Formula; Space group; System; Method; Calculated width of the largest electronic gap close to EF [eV]; Calculated occupied-unoccupied gap [eV]; experiment
HgMgSe2; P1, triclinic; neutral Hg vacancy (VHg) (site 1 of 2), cell size N_atoms = 32; GW (G₀W₀@r2SCAN); 1.740; 1.740; -
LiGeSe2; P-1; Bi substituting for Ge (site 3 of 3), 1 in 6; optB88-vdW; 0.345; 0.000; undoped LiGeSe2 (P-1): band gap 2.08 eV (UV-visible-NIR diffuse reflectance)